h-boron nitride [P63/mmc], +2.4% [11-20] uniaxial strain | rev-vdW-DF2 | volume per atom 9.1 A^3/atom; vs experimental value: unstrained BN (P63/mmc): volume = 9.04 Å³/atom (diffraction)
Nb6CoCu [Pm-3] | MACE-MPA-0 (machine-learned potential) | volume per atom 16.5 A^3/atom
ZrTiN2 [P-6m2] | LDA | volume per atom 10.3 A^3/atom
Zn2SSe [P3m1] | PBEsol | volume per atom 20.8 A^3/atom
SnGe5 [C2/m], -1% (001) biaxial strain | GFN1-xTB (tight binding) | volume per atom 25.2 A^3/atom
SnHfO3 [R-3] | LDA | volume per atom 16.3 A^3/atom
TaWSi4 [Cmmm], -0.75% [001] uniaxial strain | PBEsol | volume per atom 13.8 A^3/atom
Ta3NbC4 [Cmmm], -2% [010] uniaxial strain | PBE | volume per atom 11.1 A^3/atom